Task: estimate the r2SCAN result for rhombohedral MgZn4SSe4 (R3m, no. 160) (remark: doubtful).
Answer: direction-averaged lattice contribution to the thermal conductivity at 300 K 12.15 W/(m K), lattice thermal conductivity κ⊥ (normal to c) at 300 K 13.32 W/(m K), κph ∥ c at 300 K 9.806 W/(m K) and direction-averaged lattice contribution to the thermal conductivity at 300 K with every element isotopically pure 12.74 W/(m K)

Q: What does PBEsol give for tetragonal InGaP2 (P-4m2, no. 115) (2 + 2 superlattice)?
A: The direction-averaged lattice contribution to the thermal conductivity at 300 K is 33.12 W/(m K), the lattice thermal conductivity κ⊥ (normal to c) at 300 K is 36.54 W/(m K), the κph ∥ c at 300 K is 26.28 W/(m K) and the direction-averaged lattice contribution to the thermal conductivity at 300 K with every element isotopically pure is 34.02 W/(m K).

Task: estimate the PET-MAD-S 1.6+D3(BJ) (machine-learned potential) result for CdHgZn2Te4 (R3m).
Answer: direction-averaged lattice contribution to the thermal conductivity at 300 K 2.044 W/(m K), lattice thermal conductivity κ⊥ (normal to c) at 300 K 2.560 W/(m K), κph ∥ c at 300 K 1.012 W/(m K) and direction-averaged lattice contribution to the thermal conductivity at 300 K with every element isotopically pure 2.080 W/(m K)

Q: What does PBEsol give for 2H-gallium monophosphide?
A: The direction-averaged lattice contribution to the thermal conductivity at 300 K is 109.0 W/(m K), the lattice thermal conductivity κ⊥ (normal to c) at 300 K is 110.3 W/(m K), the κph ∥ c at 300 K is 106.3 W/(m K) and the direction-averaged lattice contribution to the thermal conductivity at 300 K with every element isotopically pure is 120.5 W/(m K).
In experiments on GaP (F-43m), the thermal conductivity is 80 W/(m K) and the thermal conductivity is 100 W/(m K) (300 K). In experiments on GaP (cubic, F-43m), the thermal conductivity is 75.2 W/(m K) (298 K).